First-principles data

With GGA-PBEsol, we obtain for GeSiC2 (P3m1, No. 156) (remark: without LO-TO splitting) a highest zone-center phonon of 854 cm⁻¹.
With MACE-MPA-0 (machine-learned potential), we obtain for tetragonal tungsten disilicide (I4/mmm, No. 139) (under biaxial strain of -1.6% in the (001) plane) (remark: without LO-TO splitting) a highest zone-center phonon of 420 cm⁻¹. In the lab, WSi2 (I4/mmm) shows a highest zone-centre phonon of 450 cm⁻¹ (film, Raman scattering).
Calculations on Al8N5P3 (P3m1, No. 156) with PET-OMat-S (machine-learned potential) (remark: without LO-TO splitting) yield a highest zone-center phonon of 774 cm⁻¹.
With PET-OMat-S (machine-learned potential), we obtain for the Cu-Al compound CuAl3 (P4/mmm, No. 123) (remark: without LO-TO splitting) a highest zone-center phonon of 289 cm⁻¹.
Calculations on tungsten zirconium carbide (WZrC2) (P3m1, No. 156) with MACE-MPA-0 (machine-learned potential) (remark: without LO-TO splitting) yield a highest zone-center phonon of 673 cm⁻¹.
Calculations on CsInBrF2 (Imm2, No. 44) with GGA-PBE (remark: without LO-TO splitting) yield a highest zone-center phonon of 392 cm⁻¹.
Calculations on cubic tungstic oxide with vdW-DF-C09 (remark: without LO-TO splitting) yield a highest zone-center phonon of 591 cm⁻¹.
With GGA-PBE, we obtain for tetragonal hafnium dioxide (under biaxial strain of +1.5% in the (110) plane) (remark: without LO-TO splitting) a highest zone-center phonon of 648 cm⁻¹. When unstrained HfO2 (monoclinic, P21/c) is measured, the highest zone-centre phonon is 774 cm⁻¹ (highest Raman-active mode, Raman spectroscopy).
With GFN1-xTB (tight binding), we obtain for hcp palladium (P6_3/mmc, No. 194) (+2.25% shear, axes [1-100] and [0001]) (remark: without LO-TO splitting) a highest zone-center phonon of 182 cm⁻¹.
With MACE-MPA-0 (machine-learned potential), we obtain for gallium indium aluminum oxide (GaInAl2O6) (P-3m1, No. 164) (remark: without LO-TO splitting) a highest zone-center phonon of 704 cm⁻¹.
Calculations on Ge11Sn (P3m1) with GFN1-xTB (tight binding) (remark: without LO-TO splitting) yield a highest zone-center phonon of 242 cm⁻¹.
With GGA-PBEsol, we obtain for the Rh-Pd compound RhPd (P4/mmm, No. 123) (uniaxial [110] strain of -3.6%) (remark: without LO-TO splitting) a highest zone-center phonon of 234 cm⁻¹.